{"formula": "InCuSTe (11-20)", "sg": "R3m", "case": "8.4 Å film", "xc": "rSCAN", "calculated Eg (direct) [eV]": 0.361}
{"formula": "InScN2 (110)", "sg": "P4/mmm", "case": "9.1 Å film", "xc": "DFT (PBEsol)", "surface energy [J/m2]": 1.04}
{"formula": "InAlSc2N4 (010)", "sg": "Cm", "case": "7.8 Å film", "xc": "BLYP", "E_vac − E_VBM [eV]": 3.50}
{"formula": "Ta2HfSi6", "sg": "C222", "xc": "DFT (r2SCAN)", "lattice constant a [Å]": 4.842, "lattice parameter b [Å]": 8.330, "c-axis lattice parameter [Å]": 6.636, "ρ [g cm⁻³]": 8.795, "mean nearest-neighbour distance [Å]": 2.587, "min. internuclear distance [Å]": 2.559}
{"formula": "Al3Cu2", "sg": "P-3m1", "case": "neutral Cu monovacancy, 30-atom cell", "xc": "DFT (PBE)", "density of states within about 0.4 eV of the Fermi energy [states/eV per atom]": 0.299}
{"formula": "CoAgLaGe2 (100)", "sg": "I-4m2", "case": "8.4 Å film", "xc": "DFT (PBEsol)", "surface energy [J/m2]": 1.24}
{"formula": "SnGe", "sg": "I-4m2", "xc": "WC", "remark": "doubtful: it includes the strain energy of another functional's geometry", "mixing energy relative to Ge and Sn in the Fd-3m structure [meV per atom]": 29.36}
{"formula": "MoCrO6", "sg": "P4cc", "xc": "DFT (PBEsol)", "calculated band-gap energy [eV]": 0.00}
{"formula": "CoFe", "sg": "Cmmm", "case": "(100) surface, 8.3 Å film", "xc": "DFT (PBEsol)", "work function [eV]": 4.21}
{"formula": "Al4TeSeS2", "sg": "P3m1", "case": "Si incorporated on the Al sublattice (site 3 of 4), 1 in 16", "xc": "PBE+rVV10L", "remark": "doubtful: it includes the strain energy of another functional's geometry", "substitutional energy [eV]": 1.94}
{"formula": "Mo2W2STe7", "sg": "Pm", "case": "sheet, 1 layer", "xc": "optB88-vdW", "density of states within about 0.2 eV of the Fermi energy [states/eV per atom]": 0.289}
{"formula": "FeSr2O3Cl", "sg": "P4/nmm", "xc": "DFT (PBEsol)", "lattice constant a [Å]": 3.879, "c-axis lattice parameter [Å]": 14.29, "observed": "a = 3.924, c = 14.298 Å (diffraction)"}
{"formula": "rock-salt NaF", "sg": "Fm-3m", "case": "K substituting for Na, 1 in 16", "xc": "LAK", "remark": "doubtful: it includes the strain energy of another functional's geometry", "substitutional energy [eV]": 0.62}
{"formula": "Cd5S2SeTe2 (11-20)", "sg": "R3m", "case": "4.3 Å film", "xc": "DFT (PBEsol)", "calculated Eg (direct) [eV]": 2.026}
{"formula": "ZnBe3STeSe2", "sg": "Cm", "xc": "HSE03", "remark": "doubtful: it includes the strain energy of another functional's geometry", "E_mix (ref. Be3ZnSSe3 and Be3ZnSTe3, both R3m) [meV per atom]": 22.13}
{"formula": "rock-salt SnP", "sg": "Fm-3m", "xc": "DFT (PBEsol)", "average volume per atom [Å3/atom]": 20.9}
{"formula": "ZnGeAs2", "sg": "R3m", "xc": "DFT (PBE)", "density of states within about 0.2 eV of the Fermi energy [states/eV per atom]": 0.156, "average Fermi velocity [10⁵ m/s]": 4.834}
{"formula": "SiC", "sg": "P63/mmc", "case": "(10-10) surface, 12.4 Å film", "xc": "r²SCAN+rVV10", "density of states within about 0.2 eV of the Fermi energy [states/eV per atom]": 0.323}
{"formula": "HfSeS", "sg": "P3m1", "case": "sheet, 3 layers", "xc": "PBE+D3(BJ)", "remark": "doubtful", "electron affinity [eV]": 5.03}
{"formula": "MgZn2O3", "sg": "P21", "case": "neutral O vacancy (site 3 of 3), 24-atom cell", "xc": "HSE06@PBE", "calculated maximum gap around the Fermi energy [eV]": 2.825, "calculated gap between the highest occupied and lowest unoccupied levels [eV]": 2.825, "observed": "MgZn2O3 (alloy, P63mc): band gap = 3.99 eV (film, optical transmission)"}
{"formula": "rh-In2O3", "case": "Ge incorporated on the In sublattice, 1 in 16", "xc": "r²SCAN+rVV10", "substitutional energy [eV]": 1.28}
{"formula": "BiSn (100)", "sg": "I-4m2", "case": "12.4 Å film", "xc": "DFT (r2SCAN)", "work function [eV]": 4.08}
{"formula": "3R graphite (C)", "case": "neutral interstitial O atom, 32-atom cell", "xc": "rev-vdW-DF2", "largest host-atom relaxation distance [Å]": 0.184}
{"formula": "FeNiB2", "sg": "Amm2", "case": "(010) surface, 7.3 Å film", "xc": "DFT (PBE)", "mean nearest-neighbour distance [Å]": 1.934, "film thickness t from the outermost nuclear positions [Å]": 5.793, "min. internuclear distance [Å]": 1.734}
{"formula": "Zn2Hg3CdTe6", "sg": "P3m1", "case": "neutral Hg monovacancy (site 1 of 3), 36-atom cell, from the pure elements", "xc": "DFT (PBEsol)", "ΔEf [eV]": 1.38}
{"formula": "rock-salt MgSe", "xc": "DFT (PBEsol)", "calculated Eg (direct) [eV]": 2.295, "observed": "MgSe (zincblende, F-43m): band gap = 4.0 eV"}
{"formula": "CuAu-I AlInAs2", "case": "neutral As monovacancy, 32-atom cell, from the pure elements", "xc": "DFT (PBE)", "ΔEf [eV]": 3.09}
{"formula": "SnCSi22", "sg": "P1", "xc": "GFN1-xTB (tight binding)", "average volume per atom [Å3/atom]": 21.1}
{"formula": "NaScSi2O6", "sg": "C2/c", "case": "(001) surface, 10.3 Å film", "xc": "DFT (PBEsol)", "calculated Eg (direct) [eV]": 2.416}
{"formula": "rutile-type IrO2 (001)", "case": "7.9 Å film", "xc": "DFT (LDA)", "surface energy [J/m2]": 3.42}
{"formula": "HfZrGeSiO8", "sg": "Pm", "xc": "TASK", "harmonic average of the effective mass of holes over crystal directions [m_e]": 1.881}
{"formula": "ZrHfO4", "sg": "P-4m2", "case": "neutral Zr monovacancy, 24-atom cell", "xc": "PBE0@PBE", "calculated maximum gap around the Fermi energy [eV]": 3.445, "calculated gap between the highest occupied and lowest unoccupied levels [eV]": 2.265, "total spin moment per cell [μ_B]": 4, "maximum spin magnetic moment on a single atom [μ_B]": 0.416}